HfGeO4 (space group C2/m) by SevenNet-0+D3(BJ) (machine-learned potential) → mean atomic volume 12.9 Å³ per atom [measured: HfGeO4 (I41/a): volume 10.34 Å³/atom (diffraction)]
CuInSn2O6 (space group R3) by MACE-MPA-0 (machine-learned potential) → mean atomic volume 12.8 Å³ per atom
monoclinic Sn$_4$Si$_9$C (space group Cm), uniaxial strain ∥ [001]: -1.6% by GGA-PBEsol → mean atomic volume 21.2 Å³ per atom
hexagonal BaRh$_3$Zn$_2$ (space group P6/mmm), -3.6% isotropic strain within the (0001) plane by HSE → mean atomic volume 17.3 Å³ per atom